{"formula": "rhombohedral TlBiSe2", "sg": "R-3m, No. 166", "xc": "r²SCAN", "calculated E_g^dir [eV]": 0.228}
{"formula": "trigonal InGa3Te4", "sg": "P3m1, No. 156", "xc": "r2SCAN+D4", "calculated E_g^dir [eV]": 0.864}
{"formula": "trigonal ScYAlN3", "sg": "P3m1, No. 156", "case": "on the lattice of ScInAlN3", "xc": "GW (G0W0 from PBE)", "calculated E_g^dir [eV]": 2.139}
{"formula": "hexagonal WMoTe4", "sg": "P-6m2, No. 187", "xc": "GW (G0W0 from PBEsol)", "calculated E_g^dir [eV]": 1.271}
{"formula": "monoclinic Sb4STe5", "sg": "Pm, No. 6", "xc": "HSE06@PBE", "calculated E_g^dir [eV]": 0.463}
{"formula": "monoclinic Sn2HfGeSi2N8", "sg": "Cm, No. 8", "xc": "HSE06@PBE", "calculated E_g^dir [eV]": 2.201}
{"formula": "β-Si3N4", "sg": "P63/m, No. 176", "case": "at 1.5 GPa", "lab value": "Si3N4 (c (cubic), Fd-3m) at ambient pressure: band gap 4.8 eV", "xc": "HSE06@PBE", "calculated E_g^dir [eV]": 5.978}
{"formula": "tetragonal AlIn2GaAs4", "sg": "P-42m, No. 111", "case": "+0.8% uniaxial strain along [001]", "xc": "HSE06@PBE", "calculated E_g^dir [eV]": 0.937}
{"formula": "CdZnSSe", "sg": "P3m1", "lab value": "Cd0.5Zn0.5S0.5Se0.5 (wurtzite, P63mc): band gap 2.43 eV (film, 300 K, optical transmission)", "xc": "r²SCAN", "calculated E_g^dir [eV]": 1.146}
{"formula": "cubic SnSi7", "sg": "P-43m, No. 215", "case": "on the lattice of Si7Ge", "xc": "r²SCAN", "calculated E_g^dir [eV]": 0.296}
{"formula": "tetragonal MgZn3O4", "sg": "I-42m, No. 121", "case": "-3% biaxial strain in the (100) plane", "lab value": "Mg0.25Zn0.75O (alloy, wurtzite, P63mc): band gap 3.8 eV (film, 300 K, optical absorption)", "xc": "PBE+D3(BJ)", "calculated E_g^dir [eV]": 1.230}
{"formula": "c-HfO2", "lab value": "HfO2 (monoclinic, P21/c): smallest direct gap 5.61 eV (powder, 300 K, diffuse reflectance)", "xc": "HSE06@PBE", "calculated E_g^dir [eV]": 5.643}
{"formula": "SnZnO2", "sg": "Pm", "xc": "HSE06@PBE", "calculated E_g^dir [eV]": 2.065}
{"formula": "trigonal Ga3AlN4", "sg": "P3m1, No. 156", "case": "-0.5% biaxial strain in the (0001) plane", "lab value": "Ga3AlN4 (alloy, P63mc): band gap 3.95 eV (film, 106 nm, 300 K, spectroscopic ellipsometry)", "xc": "GW (G0W0 from PBEsol)", "calculated E_g^dir [eV]": 3.844}
{"formula": "Cd4ZnSe5", "sg": "I-4m2", "case": "+1.6% uniaxial strain along [001]", "xc": "HSEsol", "calculated E_g^dir [eV]": 1.435}
{"formula": "cubic AlN", "sg": "F-43m, No. 216", "case": "+2% biaxial strain in the (111) plane", "lab value": "AlN (F-43m): smallest direct gap 5.93 eV (film, spectroscopic ellipsometry)", "xc": "GW (G0W0 from PBE)", "calculated E_g^dir [eV]": 5.259}